Computed values

Compound, Space group, System, Theory, Remark, Result, experiment
K2TaNbO6, Fm-3m, -, PBEsol, -, formation energy from the elements -2.70 eV atom⁻¹, -
Ba2ZrSnO6, P4/mmm, -, vdW-DF-C09, doubtful, directional harmonic mean hole mass ⟨1/m_h*⟩⁻¹ 1.361 m0, -
Ba3C, P63/mcm, -0.5% biaxial strain in the (0001) plane, PBE, -, density of states N(E) averaged over approximately E_F ± 0.2 eV 0.933 states/eV per atom, -
V2O3, R-3m, -, PBE, -, lattice parameter a 6.050 Å; cell length c 8.938 Å; volumetric mass density 2.635 g/cm3; nearest-neighbor distance averaged over all atoms 1.774 Å, V2O3 (R-3c): density 4.843 g/cm³ (295.2 K)
InTe (indium monotelluride), P63/mmc, "-3.6% biaxial strain in the (0001) plane, other dimensions held", PET-MAD-S 1.6+D3(BJ) (machine-learned potential), -, lowest zone-center optical phonon frequency (negative if imaginary) 18.70 cm-1, -
ordered Sc0.75Al0.25N, P4/mmm, +2.4% uniaxial strain along [110], PBEsol, -, lattice parameter a 3.142 Å; cell length c 8.671 Å; volumetric mass density 4.228 g/cm3; nearest-neighbor distance averaged over all atoms 2.107 Å; minimum distance from Sc to its nearest neighbors 2.097 Å; longest Sc bond length in the first coordination shell 2.273 Å, -
CaMg2As2, P-3m1, -, PBE, -, cell volume per atom 23.7 Å³ per atom, volume 23.26 Å³/atom (diffraction)
ordered NiGa0.5Al0.5, P4/mmm, -2% biaxial strain in the (110) plane, PBE, -, computed electronic band gap 0.00 eV, -
SiO2 (silica), P6422, -0.8% biaxial strain in the (0001) plane, PBEsol, -, electron effective mass m* 0.53 m0, "SiO2 (amorphous): electron mass 0.5 m_e (film, tunnelling effective mass, thermally grown thin oxide, Fowler-Nordheim tunnelling)"
YNi2B2C, I4/mmm, at 6 GPa, PBE, -, cell volume per atom 10.6 Å³ per atom, -
ordered Ge0.6Si0.4, R3m, -, GFN1-xTB (tight binding), -, cell volume per atom 23.3 Å³ per atom, -
LiGaSSe, -, 2D form, HSE06, doubtful: this k-mesh is coarse for a metal, electron work function 6.53 eV, -
PtSSe, -, sheet, PBEsol, -, density of states N(E) averaged over approximately E_F ± 0.2 eV 0.819 states/eV per atom, -
SnO2, -, sheet, HSE06, -, computed E_g (direct) 5.014 eV, -
rock-salt lithium bromide, Fm-3m, -, PBE, -, cell volume per atom 21.0 Å³ per atom, volume 20.81 Å³/atom (diffraction)
ordered Hf0.5Ti0.5N, P4/mmm, "+1% biaxial strain in the (100) plane, other dimensions held", revPBE, -, density of states N(E) averaged over approximately E_F ± 0.2 eV 0.408 states/eV per atom; Fermi velocity averaged over the Fermi surface 7.407 10⁵ m/s, -
W2TeO9, Cmmm, -, PBE, -, cell volume per atom 15.2 Å³ per atom, -
Pd3Bi2Te2, R-3m, -, PBEsol, -, volumetric mass density 10.59 g/cm3; nearest-neighbor distance averaged over all atoms 2.734 Å; lattice parameter a 5.920 Å; cell length c 15.38 Å; average Te-site bond length (3 nearest neighbors) 2.619 Å, -
CdHg5S6, C2, -, LDA, doubtful: it relaxed to a cell whose proportions differ from the given one's by over 8%, formation energy from the elements -0.44 eV atom⁻¹, -
hexagonal diamond (carbon), -, -, RPBE, -, cell volume per atom 5.8 Å³ per atom, volume 5.56 Å³/atom (diffraction)
Zn2Cd4SeTe5, Pmm2, +2.4% biaxial strain in the (010) plane, PBEsol, -, electron effective mass m* 0.05 m0, -
LaBrCl2, Pm, +3% uniaxial strain along [100], PBEsol, -, lattice parameter a 7.726 Å; lattice parameter b 4.313 Å; cell length c 7.625 Å; volumetric mass density 4.356 g/cm3; nearest-neighbor distance averaged over all atoms 2.945 Å; minimum distance from La to its nearest neighbors 2.895 Å, -
KCdSb, P4/nmm, -3% biaxial strain in the (001) plane, PBE, doubtful: the gap is so narrow that the bands may be crossed or inverted, computed E_g (direct) 0.021 eV, -
AlVO4, I-4m2, +1% biaxial strain in the (100) plane, PW91, -, computed E_g (direct) 0.757 eV, -
Zn5C2Te, P-62m, -3% biaxial strain in the (0001) plane, r2SCAN, -, lowest zone-center optical phonon frequency (negative if imaginary) 58.83 cm-1, -
RhCo3, P21/m, -1.5% biaxial strain in the (100) plane, LDA, -, longest Rh bond length in the first coordination shell 2.604 Å; (100) out-of-plane strain 1.441 %, -
Ru2CoNiAl4, Cmmm, -1% biaxial strain in the (001) plane, PBEsol, -, cell volume per atom 12.3 Å³ per atom, -
Ba2FeNbO6 (barium iron niobate), P4/mmm, "+1.6% biaxial strain in the (110) plane, other dimensions held", AM05, -, density of states N(E) averaged over approximately E_F ± 0.2 eV 0.250 states/eV per atom; spin polarisation in the vicinity of the Fermi level -47.40 %; highest spin magnetic moment among all atomic sites 3.485 μB, -
Ti3Mn3InSb, Amm2, +0.8% biaxial strain in the (001) plane, PBEsol, doubtful, net magnetic moment μ 0.58 μ_B/atom, -
NiMo, Pm-3m, -, vdW-DF-cx, without LO-TO splitting, maximum zone-center phonon frequency (no LO-TO splitting) 69 cm-1, -
RuCoNi2Si8, P2/m, "-4.5% biaxial strain in the (001) plane, other dimensions held", PBE, -, nearest-neighbor distance averaged over all atoms 2.270 Å; minimum distance from Si to its nearest neighbors 2.233 Å; longest Si bond length in the first coordination shell 2.948 Å, -
M'-YTaO4, P2/c, at 5 GPa, PBE, -, cell volume per atom 12.2 Å³ per atom, YTaO4 (P2/c) at ambient pressure: volume 12.25 Å³/atom (diffraction)